Calculated properties

We ran HSE03 on GeSn₅O₆ [P4mm] and found that its calculated min. direct gap is 1.812 eV.
We ran PBEsol on GaAlN₂ [P3m1] and found that its lattice parameter a is 3.147 Å, its c-axis length is 15.27 Å, its density is 4.745 g cm⁻³ and its average nearest-neighbor distance ⟨dNN⟩ is 1.912 Å.
When GeSi4C4Sn [P3m1] (+2% biaxial strain in the (10-10) plane) is calculated with MACE-MPA-0 (machine-learned potential), the E_strain is 7.079 meV/atom and the mean biaxial stress (tension positive) is 4.114 GPa.
When a 2D form of Pt₂OTe is calculated with LDA, the average DOS within approximately ±0.2 eV of the Fermi level is 0.811 states/eV per atom.
When KNaGa₂Te₄ [I422] is calculated with PBEsol, the mean atomic volume is 29.3 Å^3/atom.
When a 2D form of HfPtSSe₃ (+2% in-plane biaxial strain) is calculated with PBEsol (remark: doubtful), the EA is 4.86 eV.
When HgZnO₂ [P3m1] is calculated with PBE, the density is 8.284 g cm⁻³, the average nearest-neighbor distance ⟨dNN⟩ is 2.042 Å, the lattice parameter a is 3.404 Å, the c-axis length is 5.954 Å and the mean Hg-site bond distance (CN = 4) is 2.272 Å.
When KNa2AsO4 [I-42m] (on the lattice of KAg2AsO4) is calculated with PBE+D3(BJ), the hole eff. mass (directional harmonic avg.) is 4.021 m0.
When a 2D form of HfVS₄ (in-plane uniaxial ε = -1.6%, ⊥ shortest lattice translation) is calculated with SevenNet-l3i5 (machine-learned potential), the E_strain is 1.362 meV/atom and the uniaxial stress as force per unit width (positive for tension) is -0.794 N/m.
When half-Heusler TiPtSn [F-43m] is calculated with LDA, the lowest Γ-point phonon frequency excluding acoustic modes (imaginary reported as negative) is 187.6 cm^-1, the average ε∞ is 19.93, the long-wavelength index of refraction (isotropic average) is 4.464 and the Δn (ne − no) is 0.000.
When W₃MoS₈ [P-6m2] is calculated with PBE, the calculated min. direct gap is 1.500 eV. As measured, Mo0.25W0.75S2 (alloy, P63/mmc) has a band gap of 2.27 eV (1 layer, 300 K, scanning tunnelling spectroscopy).
When In₂TeS [Fmmm] is calculated with r2SCAN, the lattice parameter a is 6.984 Å, the b-axis length is 11.74 Å, the c-axis length is 11.77 Å, the density is 5.355 g cm⁻³, the average nearest-neighbor distance ⟨dNN⟩ is 2.829 Å and the minimum first-shell coordination distance d_min of Te is 2.816 Å.
When Ga4P2AsSb [Cm] (+1.5% shear strain between [100] and [010]) is calculated with PBE, the average nearest-neighbor distance ⟨dNN⟩ is 2.434 Å, the minimum first-shell coordination distance d_min of As is 2.440 Å and the maximum first-shell As–neighbour separation r_max is 2.512 Å.
When InGa₂Al₂Sb₅ [Cm] is calculated with revTPSS, the formation energy per atom is -0.07 eV per atom.
We ran HSEsol on ScInN₂ [P3m1] (ε_biax = -3% in the (0001) plane, all other strains zero) and found that its calculated band gap is 2.66 eV.
We ran PBEsol on Ga₂AlP₃ [P3m1] (uniaxial [0001] strain of +2%) and found that its E_strain is 3.747 meV/atom and its axial stress under uniaxial loading (tensile positive) is 3.053 GPa.
We ran PBEsol on Te (tellurium) [Pm-3m] (4 GPa) and found that its mean atomic volume is 29.2 Å^3/atom. In the lab, Te (P3121) at ambient pressure shows a volume of 34.00 Å³/atom (diffraction).
When Li3Fe4SbO8 [C2/m] is calculated with PBE+U, the lattice parameter a is 10.35 Å, the b-axis length is 6.282 Å, the c-axis length is 6.299 Å and the β angle of the conventional unit cell is 125.8 °.
We ran Tersoff (force field) on zincblende zinc oxide (biaxially strained by -1% in the (111) plane) and found that its lowest Γ-point phonon frequency excluding acoustic modes (imaginary reported as negative) is 668.4 cm^-1.
When a 2D form of WMoSe₃Te is calculated with rev-vdW-DF2 (remark: doubtful), the ionization energy is 5.50 eV.
We ran PBE on LiSc [P4mm] (remark: doubtful: it includes the strain energy of another functional's geometry) and found that its formation energy per atom is 0.11 eV per atom.
We ran PBEsol on LaAuGa₃ [I-4m2] (remark: doubtful: it includes the strain energy of another functional's geometry) and found that its formation energy per atom is -0.67 eV per atom.
We ran LDA on 4H-germanium (ε_biax = +3% in the (0001) plane, all other strains zero) and found that its E_strain is 20.63 meV/atom and its mean biaxial stress (tension positive) is 4.682 GPa.
We ran GW (G₀W₀@PBEsol) on Cs3As [Fm-3m] and found that its calculated min. direct gap is 1.639 eV.